DFT results

PBEsol predicts that tetragonal ZrMn2SrO6 (P4/mmm, No. 123) (external pressure of 12 GPa) has a near-Fermi-level density of states (DOS, window half-width ≈ 0.2 eV) of 0.365 states/eV per atom, a near-E_F spin polarization of -54.49 % and a maximum spin magnetic moment on a single atom of 2.051 μB. PBE+D3(BJ) gives monoclinic GeSiO4 (P21, No. 4) (external pressure of 12 GPa) a calculated VBM–CBM gap of 4.08 eV. GFN1-xTB (tight binding) predicts that Ga2AlAs3 (P3m1) (-0.8% biaxial strain in the (10-10) plane) has a lowest zone-centre optic mode frequency (negative when imaginary) of 42.08 cm^-1. GFN1-xTB (tight binding) predicts that hcp iridium (P63/mmc, No. 194) (+2% equibiaxial strain in (0001)) has a volume per atom of 15.6 Å3/atom. Experiment gives unstrained Ir (Fm-3m) a volume of 14.15 Å³/atom (diffraction). PBEsol predicts that GaAl2As3 (Imm2) (at 4.5 GPa) has a longest As bond length in the first coordination shell of 2.415 Å and a relative change in volume ΔV/V_0 of -5.419 %. PET-MAD-S 1.6+D3(BJ) (machine-learned potential) predicts that tetragonal SnPbCa2F8 (P4mm, No. 99) has a volume per atom of 15.0 Å3/atom. PBEsol gives monoclinic Nb2TaHfC4 (C2/m, No. 12) (-3% (001) biaxial strain, out-of-plane dimension fixed) a near-Fermi-level density of states (DOS, window half-width ≈ 0.2 eV) of 0.304 states/eV per atom, an elastic strain energy of 55.98 meV atom⁻¹ and an average in-plane stress (tensile positive) of -27.64 GPa. PBE gives monoclinic Pt4CoFe3 (C2/m, No. 12) a heat of formation of -0.21 eV/atom. optB88-vdW gives SnS (Imm2) (-1.2% biaxial strain in the (010) plane) a max. Γ phonon freq. (computed cell) of 101.7 cm^-1, an elastic strain energy of 3.454 meV atom⁻¹ and an average in-plane stress (tensile positive) of -1.829 GPa. MS2 gives a sheet of ZrSSe (remark: doubtful) an electron effective mass of 0.47 m0. LDA predicts that Al4Zr2C5 (R-3m) has a near-Fermi-level density of states (DOS, window half-width ≈ 0.4 eV) of 0.168 states/eV per atom. PBEsol predicts that rhombohedral NbTa6C7 (R-3m, No. 166) (external pressure of 6 GPa) has a relative change in volume ΔV/V_0 of -1.682 %. HSE06@PBE predicts that orthorhombic Li8SiGeO8 (Amm2, No. 38) has a calculated VBM–CBM gap of 6.50 eV. PET-OMAD-S (machine-learned potential) gives rhombohedral Ga3In2P5 (R3m, No. 160) (external pressure of 6 GPa) a lowest zone-centre optic mode frequency (negative when imaginary) of 34.89 cm^-1. MACE-MPA-0 (machine-learned potential) gives orthorhombic Ti3Sr2BaO9 (Cmmm, No. 65) (+2% equibiaxial strain in (001)) an elastic strain energy of 9.802 meV atom⁻¹ and an average in-plane stress (tensile positive) of 6.013 GPa. PBE gives tetragonal MnZnAs (P4/nmm, No. 129) a calculated VBM–CBM gap of 0.00 eV. PBE+D3(BJ) gives monoclinic Zr3HfS2Se6 (Pm, No. 6) (-1.5% uniaxial strain parallel to [010]) a longest Hf bond length in the first coordination shell of 2.674 Å and an avg. transverse strain ε_T of 0.242 %. HSE06@PBE predicts that monoclinic BaPO3 (P21/c, No. 14) has a calculated E_g^dir of 6.677 eV. GFN1-xTB (tight binding) gives zinc blende gallium(III) phosphide (F-43m, No. 216) a Hill shear modulus of 39.16 GPa, a Young's modulus (Voigt–Reuss–Hill average) of 98.72 GPa, an elastic stiffness constant C11 of 105.3 GPa, an elastic stiffness constant C12 of 50.38 GPa, an elastic stiffness constant C44 of 49.67 GPa and a ν_H of 0.261. Experimentally, it has a shear modulus of 56.5 GPa, a Young's modulus of 140 GPa, a C11 of 140 GPa, a C12 of 62.03 GPa, a C44 of 71.6 GPa (293 K) and a Poisson's ratio of 0.31 (single crystal). LAK predicts that B2 AlIr (Pm-3m) has an average Fermi velocity of 4.788 10⁵ m/s. PBE predicts that hexagonal In9NiCoK (P-6m2, No. 187) (+2.4% equibiaxial strain in (10-10)) has an elastic strain energy of 6.370 meV atom⁻¹ and an average in-plane stress (tensile positive) of 1.686 GPa. r2SCANh predicts that tetragonal ZrSnO3 (P4mm, No. 99) has a calculated E_g^dir of 2.971 eV. SCAN predicts that monoclinic Al3GaPAs3 (Cm, No. 8) (+1.6% uniaxial strain parallel to [010]) (remark: doubtful) has an electron effective mass of 0.25 m0. PET-OMAD-S (machine-learned potential) gives tetragonal Al4CuRh (I422, No. 97) (-2% uniaxial strain parallel to [001]) a volume per atom of 14.7 Å3/atom. r2SCAN+rVV10 predicts that orthorhombic VTaO5 (Cmmm, No. 65) has a volume per atom of 17.0 Å3/atom. Measurements on VTaO5 (Pnma) find a volume of 16.19 Å³/atom (diffraction). PBEsol+D3(BJ) gives wurtzite aluminum nitride (-0.5% uniaxial strain parallel to [0001]) a hole conductivity effective mass (directional harmonic mean) of 0.647 m0. PBE predicts that orthorhombic Al2Cr2Ba7Ge9 (Fmm2, No. 42) has a volume per atom of 29.5 Å3/atom. HSE06 predicts that cubic gallium(III) arsenide (+4.5% uniaxial strain parallel to [110]) has a calculated E_g^dir of 0.681 eV. In the lab, unstrained GaAs (F-43m) shows a band gap of 1.43 eV (bulk). PBE gives WP (P-6m2) an elastic stiffness constant C13 of 167.9 GPa, an elastic stiffness constant C33 of 514.1 GPa, an elastic stiffness constant C44 of 170.7 GPa, a ν_H of 0.253, a speed of sound (longitudinal, polycrystalline) of 5.919 km/s and a transverse elastic wave velocity in the polycrystal of 3.402 km/s. PBE predicts that tetragonal Bi2AlIn (P-4m2, No. 115) (+0.8% equibiaxial strain in (001)) has an out-of-plane strain normal to (001) of -0.848 %. PBE gives trigonal ZnCoTe2 (P3m1, No. 156) (-1.5% equibiaxial strain in (11-20)) an average Fermi velocity of 3.199 10⁵ m/s, a maximum spin magnetic moment on a single atom of 1.652 μB, an elastic strain energy of 3.084 meV atom⁻¹ and an average in-plane stress (tensile positive) of -1.125 GPa. optB86b-vdW gives body-centered cubic molybdenum an elastic stiffness constant C44 of 105.2 GPa. Measurements on it find a C44 of 109.2 GPa (bcc, 298 K).